We ran DFT (PBE) on Mn3V2P4 (P6_3/mmc, #194) and found that its magnetic moment is 1.0 μB/atom.
We ran r²SCAN+rVV10 on ScGa2AlO6 (R3, #146) and found that its electron effective mass is 0.36 m_e.
We ran DFT (PBEsol) on MgCoO2 (P3m1) (remark: not the ground state) and found that its volume is 11 Å³/atom.
We ran PBE+U on Ca4Cr7O16 (Fmm2, #42) and found that its lattice constant a is 13.11 Å, its lattice constant b is 13.34 Å and its lattice constant c is 10.32 Å.
As measured, ZnTe (F-43m) has a volume of 28.22 Å³/atom (diffraction). We ran DFT (PBEsol) on rock-salt ZnTe (Fm-3m) and found that its volume is 23 Å³/atom.
We ran SevenNet-l3i5 (machine-learned potential) on TaW2 (Fmmm, #69) ([100] axis strained uniaxially by +2%) and found that its energy relative to the unstrained cell is 3.787 meV/atom and its uniaxial stress, positive in tension is 3.582 GPa.
We ran MACE-MPA-0 (machine-learned potential) on ScMnNi4In2 (R-3m, #166) (+0.75% equibiaxial strain in (0001)) and found that its volume is 15 Å³/atom.
When HfZr2GeO8 (P-4m2, #115) (pressurized to 10 GPa) is calculated with DFT (PBE), the lattice constant a is 3.501 Å, the lattice constant c is 10.42 Å, the density is 7.303 g/cm³, the mean distance to the nearest neighbour is 2.007 Å, the shortest distance from O to its first shell of neighbours is 1.963 Å and the longest distance from O to its first shell of neighbours is 2.030 Å.
When In3GaS4 (Cm, #8) is calculated with PBE+D3, the electron effective mass is 0.16 m_e.
We ran DFT (PBEsol) on WReO6 (P4/mmm, #123) (remark: doubtful) and found that its lattice constant c is 3.786 Å.
When HfSiC2 (P3m1, #156) (ordered P3m1 structure with 25% unlike-atom pairs) is calculated with DFT (PBEsol), the volume is 13 Å³/atom.
When CsFe2SiAs (I4mm) (spins alternating (110) planes) is calculated with optB88-vdW, the density of states within about 0.4 eV of the Fermi level is 1.011 states/eV per atom and the largest spin moment on one atom is 0.681 μB.